compound, space group, case, experiment, theory, remark, E_vac − E_F [eV]
WTe2, -, "Re substituting for W in a sheet, 1 in 12", -, PBE, -, 3.53
CaF2-type nickel disilicide, -, "(111)-oriented surface, thickness t = 6.2 Å", NiSi2 (Fm-3m): work function = 5.03 eV, PBEsol, -, 4.57
face-centered tetragonal indium, -, "(001)-oriented surface, thickness t = 11.2 Å", In (I4/mmm): work function = 4.12 eV, vdW-DF-cx, -, 4.08
InAlCO, "P3m1, no. 156", "(11-20)-oriented surface, thickness t = 6.8 Å", -, PBE, doubtful, 4.57
RhNiAl2, "P4/mmm, no. 123", "(110)-oriented surface, thickness t = 4.2 Å", -, PBEsol, -, 4.87
4Ha-niobium diselenide, -, "two-dimensional structure, 4-layer stack", NbSe2 (P63/mmc): work function = 5.9 eV, r2SCAN, doubtful: the result may have an error that comes from the set-up or the analysis, 5.70
NbNi2In, "P4/mmm, no. 123", "(110)-oriented surface, thickness t = 6.6 Å", -, PBEsol, -, 4.38
BiSbSTe2, "R3m, no. 160", "two-dimensional structure, 3-layer stack", -, PBE+D3(BJ), doubtful, 5.82
Fe2CoNi, P4/mmm, "(110) surface, 8.1 Å film", -, PBEsol, -, 4.87
graphite (C), P63/mmc, "sheet, 3 layers", "C (graphene monolayer, P63/mmc): work function = 4.4 eV (monolayer, UPS)", LDA, -, 4.51
Pt5PdSi3, "C2, no. 5", "(100)-oriented surface, thickness t = 6.1 Å", -, r2SCAN, -, 5.17
Co2AsSb, Cm, "(010) surface, 16.4 Å film", -, r2SCAN, -, 5.02